Computed values

Compound; Symmetry; Case; Method; Mean atomic volume [A^3/atom]; observed
zinc-blende GaSb; F-43m; +1% [001] uniaxial strain; MACE-MPA-0 (machine-learned potential); 29.9; -
Mn2CoCuSb2; R3m; -; PET-OMat-S (machine-learned potential); 17.6; -
ZrMo2 Laves phase; -; +1.6% isotropic strain within the (001) plane; PBEsol; 18.0; unstrained ZrMo2 (Fd-3m): volume = 18.15 Å³/atom (diffraction)
B11 TiAg; -; +0.75% [001] uniaxial strain; PET-MAD-S 1.6 (machine-learned potential); 17.2; unstrained TiAg (P4/mmm): volume = 17.17 Å³/atom (diffraction)
Zn2SSe; P-4m2; -; PBE; 21.8; -
titanium zirconium nitride Ti4ZrN5; R-3m; at 6 GPa; LDA; 9.5; -
B2 MgAg; Pm-3m; -; r2SCAN+rVV10; 17.8; volume = 17.64 Å³/atom (diffraction)
Pt; Fm-3m; -; PBE; 15.6; volume = 15.09 Å³/atom (diffraction)
AlB3N4; Pmm2; -; PBE+D3(BJ); 9.9; -
barium germanide BaGe; Cmcm; -; PET-OMat-S (machine-learned potential); 34.1; volume = 32.45 Å³/atom (diffraction)
intermetallic TiAl; P-6m2; at 12 GPa; SevenNet-0 (machine-learned potential); 15.2; -
sodium lithium sulfide NaLiS2; P3m1; -; PBEsol; 19.0; -
Zr2SnPtS8; C2/c; -; PET-OMat-S (machine-learned potential); 23.1; -
PtS2; P-3m1; -; GFN1-xTB (tight binding); 16.2; volume = 18.26 Å³/atom (diffraction)
As2ScB3N6; P3m1; at 8 GPa; GFN1-xTB (tight binding); 9.1; -
intermetallic ErSmTi2Fe22; Cm; -; PBE; 13.0; -